Calculated properties

Task: estimate the EAM (force field) result for NiPtAg2Cu4 (No. 123) (-2.4% equibiaxial strain in (001)).
Answer: ΔE vs. the undeformed cell 2.253 meV atom⁻¹ and mean in-plane stress σ∥ (positive = tensile) -0.878 GPa

Task: estimate the DFT (PBE) result for ordered Ta0.5Nb0.5As0.5P0.5 (No. 44).
Answer: average DOS within approximately ±0.2 eV of the Fermi level 0.151 states/eV per atom and average vF 3.310 10⁵ m/s

Task: estimate the r2SCANh result for Sr2SnO4 (I4/mmm) (on the lattice of Sr2TiO4).
Answer: calculated minimum direct energy gap 5.768 eV
In experiments on unstrained Sr2SnO4 (Cmce), the optical gap is 4.6 eV (roughly, at an unstated temperature, by optical absorption).

Task: estimate the DFT (PBEsol) result for WReS2Se2 (No. 156).
Answer: average DOS within approximately ±0.2 eV of the Fermi level 0.461 states/eV per atom

Task: estimate the DFT (PBE) result for InGaPSb (P3m1) (+1.6% biaxial strain in the (0001) plane).
Answer: lattice constant a 4.342 Å, unit cell dimension c 7.116 Å, density 4.821 g cm⁻³, ⟨dNN⟩ 2.611 Å, shortest P–neighbor distance in the first coordination shell 2.579 Å and d_max from P to its first coordination shell 2.587 Å

Task: estimate the PET-OMAD-S (machine-learned potential) result for ordered Hg0.75Zn0.25Te (No. 115) (+1.2% equibiaxial strain in (001)).
Answer: minimum optical phonon frequency ω_min at the Γ point (imaginary modes negative) 14.21 cm⁻¹

Q: What does PBE+D3(BJ) give for ordered Sb2Te0.75Se2.25 (No. 6) (ε_[010] = +1%, uniaxial)?
A: The lattice constant a is 11.37 Å, the cell parameter along the b axis is 4.092 Å, the unit cell dimension c is 11.93 Å, the density is 6.186 g cm⁻³, the ⟨dNN⟩ is 2.728 Å and the shortest Te–neighbor distance in the first coordination shell is 2.943 Å.

Task: estimate the SevenNet-0 (machine-learned potential) result for HfCoSi (F-43m).
Answer: ΔEf -0.72 eV per atom

Q: What does PET-OMat-S (machine-learned potential) give for ordered MgS0.125Se0.5Te0.375 (No. 156) (remark: without LO-TO splitting)?
A: The ω_max(Γ) is 362 cm⁻¹.

Q: What does RPBE give for CdSnO2 (No. 123)?
A: The average DOS within approximately ±0.2 eV of the Fermi level is 0.118 states/eV per atom.

Task: estimate the DFT (PBE) result for an atomically thin sheet of W2VS5Se.
Answer: net magnetization 0.06 Bohr magnetons per atom

Q: What does DFT (PBEsol) give for PbAl2ZrO6 (No. 123)?
A: The volume per atom is 10.2 Å^3/atom.

Task: estimate the HSE06@PBE result for BaPbSn2O6 (No. 38) (+1.6% equibiaxial strain in (001)).
Answer: calculated minimum direct energy gap 2.581 eV

Task: estimate the r2SCAN+rVV10 result for indium antimonide (No. 123) (remark: doubtful).
Answer: average DOS within approximately ±0.2 eV of the Fermi level 0.485 states/eV per atom and average vF 11.09 10⁵ m/s

Task: estimate the rVV10 result for tin telluride (No. 166) (using the GeTe cell parameters) (remark: doubtful).
Answer: average DOS within approximately ±0.2 eV of the Fermi level 0.095 states/eV per atom

Q: What does hybrid DFT (HSE06) give for AlBiFe2O6 (No. 146)?
A: The calculated minimum direct energy gap is 2.672 eV and the largest local magnetic moment (spin contribution) is 4.131 Bohr magnetons.